TiPd in #166 / AM05 / formation enthalpy -0.36 eV/atom
Cd2SSe in #123, uniaxial [001] strain of -0.8% / PBEsol / average volume per atom 21.0 Å³ per atom
sulvanite-type Cu3TaS4 in P-43m / PET-MAD-S 1.6 (machine-learned potential) / average volume per atom 20.8 Å³ per atom
hcp cobalt, uniaxial [0001] strain of +1% / PBEsol / magnetic moment per atom 1.57 Bohr magnetons per atom [observed: unstrained Co (hcp, P63/mmc): saturation moment per atom 1.7 μB]
Ta3W in #65 / PBE / electronic DOS in a window of about ±0.2 eV centered on the Fermi energy 1.081 states/eV per atom / mean magnitude of the group velocity on the Fermi surface 4.842 10⁵ m/s
InSe, sheet / rSCAN / conduction-band effective mass 0.31 m0
In4GaAs5 in #160 / PET-MAD-S 1.6 (machine-learned potential) (remark: without LO-TO splitting) / highest Γ-point phonon frequency 253 cm⁻¹ [observed: In0.8Ga0.2As (alloy, F-43m): highest zone-centre phonon 250 cm⁻¹ (far-infrared reflectivity)]
HfMoP2 in #44, uniaxial [001] strain of -0.8% / SCAN / electronic DOS in a window of about ±0.2 eV centered on the Fermi energy 0.161 states/eV per atom / mean magnitude of the group velocity on the Fermi surface 3.172 10⁵ m/s
TiHfCN in #123 / RPBE / formation enthalpy -1.33 eV/atom
SnSiO4 in I41md / LDA / average volume per atom 9.9 Å³ per atom
MoVP2I2 in #187, under an applied pressure of 1.5 GPa / rev-vdW-DF2 / lattice parameter a 3.614 angstrom / lattice parameter c 12.09 angstrom / density 5.617 g/cm3 / mean nearest-neighbour (NN) spacing 2.544 angstrom / min. P–1NN distance 2.248 angstrom / longest P–neighbour distance in the first coordination sphere 2.370 angstrom
InAl2N3 in #8, +3% biaxial strain parallel to (010) / PBEsol / longest N–neighbour distance in the first coordination sphere 2.196 angstrom / out-of-plane strain ε⊥ for the (010) orientation -1.806 %
Ge3Si3N8 in #6, +1.5% biaxial strain parallel to (001) / revPBE / calculated minimum direct band gap 3.372 eV
RuPtGeSi in #99 / PBE / lattice parameter a 2.963 angstrom / lattice parameter c 6.645 angstrom / density 11.30 g/cm3 / mean nearest-neighbour (NN) spacing 2.572 angstrom
aluminum nitride, sheet, biaxial strain ε∥ = +1.6% / rev-vdW-DF2 / ionisation energy 5.46 eV
PbCd3Se2Te2 in #8 / PW91 / hole conductivity effective mass (directional harmonic mean) 0.522 m0